{"compound": "Ni₄Ag₃In₃", "space_group": "P-3m1, no. 164", "system": "neutral nickel self-interstitial (Niᵢ), 30-atom cell", "method": "HSE06", "DOS within ~0.4 eV of EF [states/eV per atom]": 0.378}
{"compound": "2H-aluminium nitride", "system": "iridium on the aluminum site (Ir_Al), 1 in 24", "method": "LDA", "net spin magnetic moment per cell [Bohr magnetons]": 2}
{"compound": "Na2UO4", "space_group": "Pbam", "system": "(100) surface, 8.5 Å film", "method": "HSE06", "average nearest-neighbor distance [angstrom]": 2.091, "distance between the top and bottom atomic planes of the slab [angstrom]": 7.946, "shortest interatomic distance [angstrom]": 1.866}
{"compound": "Hf₂CSb", "space_group": "R-3m, no. 166", "system": "phosphorus on the carbon site (P_C), 1 in 7", "method": "HSE06", "energy of substitution [eV]": -0.21}
{"compound": "(110)-oriented SrRhAuGa₂ surface", "space_group": "P4/nmm, no. 129", "system": "4.4 Å film", "method": "rev-vdW-DF2", "remark": "doubtful: it includes the strain energy of another functional's geometry", "E_surf [J/m²]": 1.14}
{"compound": "LiTiNO", "space_group": "Pmmn", "system": "neutral Li-on-Ti antisite, 32-atom cell", "method": "MGGAC", "remark": "doubtful: the moment doesn't fit the electron count, so bands are partly filled on this k-mesh", "net spin magnetic moment per cell [Bohr magnetons]": 1.919, "maximum local spin moment [Bohr magnetons]": 0.389}
{"compound": "(110)-oriented Y₂CuGa surface", "space_group": "Fm-3m, no. 225", "system": "9.9 Å film", "method": "HSE06", "calculated bandgap energy [eV]": 0.00}
{"compound": "calcium wolframate (CaWO₄)", "space_group": "P2/c, no. 13", "system": "(010) surface, 17.3 Å film", "method": "rev-vdW-DF2", "ionisation energy [eV]": 7.16}
{"compound": "Sc₂In₂AlGa₂N₇", "space_group": "Cm, no. 8", "method": "HSE06", "mass density [g/cm^3]": 6.411, "average nearest-neighbor distance [angstrom]": 2.096, "lattice parameter along the a axis [angstrom]": 9.895, "lattice parameter b [angstrom]": 4.464, "c-axis length [angstrom]": 6.922, "conventional-cell β [deg]": 98.34}
{"compound": "BaIr", "space_group": "P6₃/mmc, no. 194", "system": "platinum on the iridium site (Pt_Ir) (site 1 of 2), 1 in 16", "method": "PBEsol", "DOS within ~0.4 eV of EF [states/eV per atom]": 1.126}
{"compound": "LaSi", "space_group": "P21/m", "method": "HSE06", "calculated bandgap energy [eV]": 0.00, "experiment": "LaSi (Pnma): band gap = 0 eV (a metal, no gap)"}
{"compound": "(11-20)-oriented Ti₂PtAgAl₂ surface", "space_group": "P-6m2, no. 187", "system": "6.6 Å film", "method": "r2SCAN", "E_surf [J/m²]": 1.78}